Calculated properties

| Compound | Symmetry | Method | Remark | Result | experimental value |
|---|---|---|---|---|---|
| trigonal CsTi15N18 | #162 | r2SCAN meta-GGA | - | ρ_calc 4.52 g/cm^3; E_hull (compound itself excluded from the hull) 43 meV atom⁻¹; cohesion energy 6.34 eV per atom; DOS at the Fermi level 0.30 per eV per atom | - |
| Pd6AsS | P21/c | HSE06 hybrid DFT | - | net magnetization 0.00 μ_B/atom | - |
| cubic CsCo4As12 | #204 | r2SCAN meta-GGA | - | computed band gap Eg 0.00 eV | - |
| cubic TiRuOsAl | #216 | r2SCAN meta-GGA | - | atomic volume 14.0 Å³ per atom | - |
| cubic LiMg3Pd8Sn4 | #221 | r2SCAN meta-GGA | - | net magnetization 0.00 μ_B/atom | - |
| tetragonal TlS | I4/mcm | DD-r2SCANH with spin-orbit coupling | - | computed band gap Eg 1.17 eV | band gap = 0.96 eV (single crystal, thermal gap from intrinsic conductivity normal to the cleavage plane) |
| TaNb3C4 | Cmmm | r2SCAN meta-GGA | - | formation energy per atom -0.65 eV per atom | - |
| rhombohedral Ba8As3Te3 | #146 | r2SCAN meta-GGA | the magnetic order is undecided | maximum on-site magnetic moment 0.04 Bohr magnetons; saturation magnetisation μ_0M_s 0.01 T; abs(P(EF)) 35 % | - |
| Cu2Mg2PH4Cl7 | Pc | r2SCAN meta-GGA | - | formation energy per atom -1.04 eV per atom | - |
| cubic IrSbP | #198 | r2SCAN+rVV10 | - | net magnetization 0.00 μ_B/atom | - |
| tetragonal ThSe(103) surface | #109 | r2SCAN+rVV10 | - | surface energy σ 1.17 J/m^2 | - |
| Re2Al2GeSi | P4mm | r2SCAN meta-GGA | - | ρ_calc 10.50 g/cm^3; E_hull (compound itself excluded from the hull) 32 meV atom⁻¹; cohesion energy 5.45 eV per atom | - |
| triclinic Zr24GeO47(100) surface | #1 | r2SCAN meta-GGA | - | surface energy σ 1.41 J/m^2 | - |
| hexagonal NaGeP | #186 | r2SCAN+rVV10 | - | atomic volume 21.3 Å³ per atom | - |
| triclinic Zr3O3N2(1-11) surface | #2 | r2SCAN meta-GGA | - | surface energy σ 1.08 J/m^2 | - |
| rhombohedral K3ScBr6 | #148 | r2SCAN+rVV10 | - | formation energy per atom -1.97 eV per atom | - |